Calculated properties

- orthorhombic ordered Hg$_{0.5}$Cd$_{0.5}$Te (Pmc2$_1$, No. 26): optB88-vdW calculated energy gap 0.00 eV
- Cu2SiSe2Te (Imm2): PET-MAD-S 1.6 (machine-learned potential) E$_{form}$ -0.28 eV per atom
- cubic MgY$_3$C (Pm$\bar{3}$m, No. 221), +3% uniaxial strain along [110], other dimensions held: AM05 density of states within about 0.2 eV of the Fermi energy 1.374 states/eV per atom, strain energy 7.393 meV per atom, uniaxial stress σ (positive in tension) 3.343 GPa
- tetragonal diplatinum silicide, +1.2% biaxial strain in the (100) plane: r²SCAN (remark: without LO-TO splitting) highest optical phonon frequency at Γ 326 cm^-1
- tetragonal InAl$_2$P$_3$ (I$\bar{4}$m2, No. 119), +1% uniaxial strain along [001]: PET-OMat-S (machine-learned potential) atomic volume 22.6 Å^3/atom
- tetragonal Mg$_3$PtZn$_2$ (P4/mmm, No. 123): LDA (remark: doubtful: it includes the strain energy of another functional's geometry) E$_{form}$ -0.33 eV per atom
- FrSr2F5 (I4/mmm): HSE06 calculated direct gap E$_g$,dir 7.619 eV
- FeSi-type ruthenium monosilicide (P2$_1$3, No. 198), +1% uniaxial strain along [110], other dimensions held: GLLB-SC calculated energy gap 0.25 eV [experiment: unstrained RuSi (P213): band gap 0.26 eV (electrical transport)]
- orthorhombic MgGeAsP (I2$_1$2$_1$2$_1$, No. 24): PBEsol+D3(BJ) bulk modulus B 67 GPa
- tetragonal ordered Mg$_{0.5}$Cd$_{0.25}$Zn$_{0.25}$O (P$\bar{4}$m2, No. 115), +2% biaxial strain in the (001) plane: LDA strain energy 1.796 meV per atom, mean in-plane stress σ$_∥$ (positive = tensile) 1.113 GPa
- tetragonal AlPtNiZn (I$\bar{4}$m2, No. 119): PBEsol+DMFT calculated energy gap 0.00 eV
- tetragonal K$_5$AgO$_2$Po (P4/mmm, No. 123): PET-MAD-S 1.6 (machine-learned potential) (remark: without LO-TO splitting) highest optical phonon frequency at Γ 534 cm^-1